Computed values

orthorhombic Zn₃S₂Se (Imm2, #44), (1 0 0) surface, slab thickness = 5.7 Å; HSE06@PBE; calculated min. direct gap: 3.526 eV
MgZnO2 (R-3m), (11-20) surface, 6.1 Å film; PBE; calculated min. direct gap: 1.011 eV [expt.: MgZnO2 (alloy, P63mc): band gap 4.5 eV (film)]